Calculated properties

HfGe2 [P6_222] | rev-vdW-DF2 (remark: without LO-TO splitting) | top zone-centre optical mode 212 1/cm
TiTa2W [P4/mmm], on the lattice of TiTa2Cr | SevenNet-l3i5 (machine-learned potential) | lowest zone-center optical phonon frequency (negative if imaginary) 93.59 1/cm
Ba2Cu3O5 [Cmmm] | HSE06 | N(E) within ~0.4 eV of EF 0.215 states/eV per atom
Cd2NF [I4_1/amd] | r2SCAN | formation energy -0.68 eV atom⁻¹
CoAlGe [P4/nmm], +2% biaxial strain in the (110) plane | WC | net magnetization 0.14 μB per atom
Cs3Au2Br [Immm], under 2 GPa | r2SCAN | volume 42.3 Å³ per atom
L12 Pt3Pb | PET-MAD-S 1.6 (machine-learned potential) (remark: without LO-TO splitting) | top zone-centre optical mode 142 1/cm
GeBiTe2Se [C2], (001)-plane biaxial strain: +1% | HSE06+D3(BJ) (remark: without LO-TO splitting) | top zone-centre optical mode 312 1/cm
Cd2SiO4 [I-42m] | DD-r²SCANH | calculated minimum direct energy gap 5.726 eV
Ba2Au [P-3m1] | PBEsol | N(E) within ~0.4 eV of EF 0.835 states/eV per atom
Cs3WO3F3 [R3] | HSE06 | calculated minimum direct energy gap 6.234 eV
NaNbO3 [P4mm] | TPSSh | volume 12.5 Å³ per atom [lab value: NaNbO3 (Pbcm): volume 11.88 Å³/atom (diffraction)]
WP2 [C2/m] | revTPSS | N(E) within ~0.2 eV of EF 0.290 states/eV per atom
A15 Nb3Au, (110)-plane biaxial strain: +1% | r2SCAN | volume 17.9 Å³ per atom [lab value: unstrained Nb3Au (Pm-3n): volume 17.66 Å³/atom (diffraction)]
Ti6In2N [P-3m1], fixed Ti6Al2N cell | r2SCAN | mean nearest-neighbor separation 2.237 Å | ⟨d⟩ from the In site to its 12 NNs 2.890 Å
delafossite CuInO2 [R-3m], under uniaxial strain of -0.75% in the [11-20] direction | MACE-MPA-0 (machine-learned potential) | elastic strain energy 0.274 meV/atom | uniaxial stress (tension positive) -0.817 GPa
YScSn2 [Pm] | r2SCAN | volume 25.8 Å³ per atom
Ba5Sb2OTe [P4/mmm] | HSE06 | calculated band gap Eg 1.10 eV
Ba2Zn2SiPb [P-6m2], +1.5% shear strain between [1-100] and [11-20] | r²SCAN+rVV10 | N(E) within ~0.2 eV of EF 0.276 states/eV per atom | elastic strain energy 0.716 meV/atom | shear stress σs 0.483 GPa
magnesite (MgCO3), ε = -4.5% along [1-100], all other strain components zero | HSE06+BSE | binding energy E_bind of the lowest momentum-direct exciton 3.272 eV | lowest bright exciton energy 5.673 eV | refractive index n at 589 nm with electron-hole interaction 1.714 [lab value: unstrained MgCO3 (magnesite, R-3c): refractive index 1.65 (orientation-averaged, visible, relative to air)]
AlBN2 [P-4m2], under biaxial strain of +1.5% in the (110) plane, other dimensions fixed | PET-MAD-S 1.6 (machine-learned potential) (remark: without LO-TO splitting) | top zone-centre optical mode 935 1/cm
NaS2F2 [C2/m] | LDA | bulk modulus K 41 GPa
Y2ZrN3 [P-3m1] | r²SCAN+D3(BJ) | N(E) within ~0.2 eV of EF 0.182 states/eV per atom
Sn2BiSbTe5 [R3m] | r²SCAN+rVV10 (remark: without LO-TO splitting) | top zone-centre optical mode 161 1/cm
Cu3AlNi2O6 [C2/m] | r2SCAN | calculated band gap Eg 0.00 eV
Hf4PtCu [P4/mmm] | PBEsol | bulk modulus K 146 GPa
GaAlN2 [P3m1] | HSE06@PBE | calculated band gap Eg 4.22 eV
Mg4TiAg [P4/mmm] | PET-MAD-S 1.6 (machine-learned potential) | formation energy 0.01 eV atom⁻¹
CH4 [I-43m] | HSE06+BSE | binding energy E_bind of the lowest momentum-direct exciton 2.010 eV | lowest bright exciton energy 7.440 eV | refractive index n at 589 nm with electron-hole interaction 1.518
PdPtBr6 [R-3], fixed NiPtBr6 cell | vdW-DF-cx (remark: doubtful: a missing or small moment may come from starting with too little spin, or none) | N(E) within ~0.2 eV of EF 0.790 states/eV per atom
Ni2AuCd [P4/mmm], -0.5% uniaxial strain along [100] | HSE06 | volume 14.3 Å³ per atom
LiLuRuH6 [F-43m] | PBEsol | ε(0) 12.8